Simulation summary

At the r2SCAN meta-GGA level, monoclinic UCo$_2$Ge$_2$ (uranium cobalt germanide) in #12 shows a second-order elastic constant C$_{46}$ of -6.3 GPa. At the r2SCAN meta-GGA level, triclinic SrZnF$_6$ (strontium zinc fluoride) in #2 shows a hole mass along an axis tilted 6° from [01$\bar{1}$] of 1.4 m_0, a hole effective mass at 27 degrees from the crystallographic a direction of 4.5 m_0 and a hole mass along an axis tilted 12° from [1$\bar{1}$$\bar{1}$] of 18 m_0. At the r2SCAN meta-GGA level, LaAg4Zn2 in I4/mmm shows a volume-normalized absorption cross section of a small nanosphere in water (400–700 nm) of 21 μm²/μm³ and a volume-normalized absorption cross section of a small nanosphere in water (700–1350 nm) of 5.0 μm²/μm³. At the r2SCAN + SOC level, SiNF in Pmn21 shows a spin splitting of the valence band of 0.00 meV and an energy separation of the spin-split conduction bands of 0.00 meV. At the r2SCAN meta-GGA level, cubic double perovskite Ba$_2$LuOsO$_6$ shows a mean Bader atomic volume of barium of 22.1 Å^3, a mean Bader atomic volume of lutetium of 11.2 Å^3, a mean Bader atomic volume of osmium of 10.5 Å^3 and a mean Bader atomic volume of oxygen of 12.8 Å^3. At the r2SCAN+rVV10 level, rhombohedral PbIn$_6$Cl$_8$ (lead indium chloride) in #148 shows a ΔE$_{hull}$ of 58 meV per atom, an E$_{coh}$ per atom of 3.01 eV per atom, a density of 4.11 g/cm3 and a heat of formation with spin-orbit effects included of -1.017 eV per atom. According to r2SCAN meta-GGA, orthorhombic SrRu$_2$GeN in #63 has a second-order elastic constant C$_{11}$ of 173 GPa, a second-order elastic constant C$_{12}$ of 107 GPa, a second-order elastic constant C$_{13}$ of 121 GPa, a second-order elastic constant C$_{22}$ of 307 GPa, a second-order elastic constant C$_{23}$ of 102 GPa and a second-order elastic constant C$_{33}$ of 228 GPa. According to r2SCAN meta-GGA, tetragonal intermetallic Ca$_2$IrAu in #123 has a 450 nm reflectance of 57 %, a 550 nm reflectance of 62 %, a 633 nm reflectance of 67 % and a 650 nm reflectance of 67 %. According to r2SCAN+rVV10, monoclinic La$_4$GeSbS$_2$ in #10 has an abs(C$_Q$) for Sb of 31.3 MHz and a highest ν$_{NQR}$(Sb) of 8.57 MHz. According to r2SCAN meta-GGA, orthorhombic CaScNi$_2$Si$_4$ (calcium scandium nickel silicide) in #38 has a shear modulus G of 62.7 GPa, an elastic modulus of 160 GPa, a ν of 0.27, a density of 4.17 g/cm3, a bulk modulus of elasticity of 116 GPa and an elastic anisotropy index Aᵁ of 0.34. At the r2SCAN+U level, monoclinic NiCO$_4$ in #4 shows an average QTAIM charge of Ni of 1.43 e, an average QTAIM charge of C of 2.38 e and an average QTAIM charge of O of -0.95 e. At the HSE06 hybrid DFT level, trigonal NaLiOsBr$_6$ (sodium lithium osmium bromide) in #163 shows a theoretical minimum direct band gap of 1.33 eV. According to r2SCAN meta-GGA, Al1 Ga1 Si2 Sr3 in Imm2 has a 4s-projected electron count per Ga site in the occupied bands of 1.2, a normalized first moment of the occupied Ga 4s projected density of states about E$_F$ of -6.93 eV, a 4p-projected electron count per Ga site in the occupied bands of 2.7, a normalized first moment of the occupied Ga 4p projected density of states about E$_F$ of -2.65 eV, a 3p-projected electron count per Al site in the occupied bands of 2.5 and a normalized first moment of the occupied Al 3p projected density of states about E$_F$ of -2.82 eV. At the r2SCAN meta-GGA level, Ca2NiPd3As4 in P-4m2 shows a wavelength of the dip in R(λ) of 440 nm and a reflectivity at the dip wavelength of 30 %. At the r2SCAN+rVV10 level, SrGa2PaI8 in P2/m shows an opposite-spin valence band edge below the VBM of 0.35 eV and an E$_{CBM}$(opposite spin) − E$_{CBM}$ of 0.53 eV. According to r2SCAN+rVV10, Zr2TeSe3 in C2/m has a pressure derivative of the band gap of -89.8 meV/GPa, a theoretical bandgap volume deformation potential α$_V$ of 2.25 eV, a theoretical logarithmic volume derivative of the minimum direct bandgap of 1.89 eV and a bulk modulus of elasticity of 25.0 GPa. At the r2SCAN meta-GGA level, Ag1 N1 Ti3 in Cmcm shows a volume-normalized absorption cross section of a small nanosphere in water (400–700 nm) of 17 μm²/μm³ and a volume-normalized absorption cross section of a small nanosphere in water (700–1350 nm) of 4.8 μm²/μm³. At the r2SCAN meta-GGA level, orthorhombic intermetallic ScPt$_2$ in #62 shows an interband ε$_2$ averaged over 800–2500 nm of 36. According to r2SCAN meta-GGA, hexagonal HoPtAs (holmium platinum arsenide) in #194 has a Drude plasma frequency of 3.09 eV, a v$_F$,rms of 5.82 ×10⁵ m/s, a product of resistivity and mean free path of 31.6 ×10⁻¹⁶ Ω m², a smallest principal plasma frequency of 2.70 eV, a maximum plasma energy ħω_p of 3.74 eV and a resistivity × MFP along the best axis of 19.5 ×10⁻¹⁶ Ω m². According to r2SCAN+rVV10, triclinic C$_{26}$H$_{34}$I$_2$N$_6$Ni in #2 has a theoretical minimum direct band gap of 2.10 eV and a theoretical E$_{gap}$ with SO coupling of 1.99 eV. According to r2SCAN meta-GGA, orthorhombic intermetallic CaLaPt$_{10}$ in #47 has a shortest Pt–Pt distance of 2.68 Å, a nearest-neighbour bond length d(Ca–Pt) of 3.08 Å and a nearest-neighbour bond length d(La–Pt) of 3.12 Å. In the lab, ZnGa2GeN4 (alloy, P63mc) shows a band gap of 3.02 eV. At the HSE06 hybrid DFT level, tetragonal ZnGa$_2$GeN$_4$ in #121 shows a theoretical band gap E$_g$ of 2.99 eV. At the r2SCAN+rVV10 level, Np-237 Mossbauer data on tetragonal NpI$_4$Cl in #87 shows a Np Mössbauer isomer shift with respect to NpAl$_2$ of -8 mm/s. According to r2SCAN+rVV10, monoclinic BaAuSbTe$_3$ in #11 has an electron band mass of 0.28 m_0. According to r2SCAN+U, monoclinic NdNiB$_5$O$_{10}$ in #14 has an electric field gradient V$_{zz}$ at Ni of -3.58 ×10²¹ V/m², a Ni quadrupolar asymmetry parameter η$_Q$ of 0.90, an abs(C$_Q$) for Ni of 14.0 MHz and a highest ν$_{NQR}$(Ni) of 7.91 MHz. According to r2SCAN+rVV10, monoclinic C$_4$H$_7$LiO$_2$ in #14 has a 1s-projected electron count per H site in the occupied bands of 0.8, a normalized first moment of the occupied H 1s projected density of states about the VBM of -4.19 eV, a 2p-projected electron count per C site in the occupied bands of 2.9, a normalized first moment of the occupied C 2p projected density of states about the VBM of -3.84 eV, a 2p-projected electron count per O site in the occupied bands of 4.8 and a normalized first moment of the occupied O 2p projected density of states about the VBM of -2.45 eV. At the r2SCAN+U level, triclinic Cd$_2$Fe(PO$_4$)$_2$ in #2 shows an enthalpy of formation of -2.13 eV per atom. At the r2SCAN meta-GGA level, monoclinic intermetallic V$_4$W$_3$Cr$_2$ in #12 shows an ε′(633 nm) of 1.3 and an imaginary part of the dielectric function at 633 nm of 27. At the r2SCAN meta-GGA level, hexagonal intermetallic CaHg$_3$ in #194 shows an electric field gradient V$_{zz}$ at Ca of 0.01 ×10²¹ V/m². At the r2SCAN+rVV10 level, AgSnSe in P21/c shows an electric field gradient V$_{zz}$ at Ag of 10.3 ×10²¹ V/m², an Ag quadrupolar asymmetry parameter η$_Q$ of 0.26, an electric field gradient V$_{zz}$ at Sn of -16.4 ×10²¹ V/m², a Sn quadrupolar asymmetry parameter η$_Q$ of 0.57, an electric field gradient V$_{zz}$ at Se of -7.36 ×10²¹ V/m² and a Se quadrupolar asymmetry parameter η$_Q$ of 0.59. At the r2SCAN meta-GGA level, orthorhombic intermetallic BaCa$_5$Zn$_6$ in #65 shows a volume-normalized absorption cross section of a small nanosphere in water (400–700 nm) of 33 μm²/μm³ and a volume-normalized absorption cross section of a small nanosphere in water (700–1350 nm) of 6.9 μm²/μm³. According to r2SCAN meta-GGA, tetragonal intermetallic Ti$_2$CrPd in #123 has an interband contribution to ε$_2$ at 0.5 eV of 53, an interband contribution to ε$_2$ at 0.75 eV of 38, an interband contribution to ε$_2$ at 1 eV of 35, an interband contribution to ε$_2$ at 1.25 eV of 33, an interband contribution to ε$_2$ at 1.5 eV of 29 and an interband contribution to ε$_2$ at 2 eV of 20.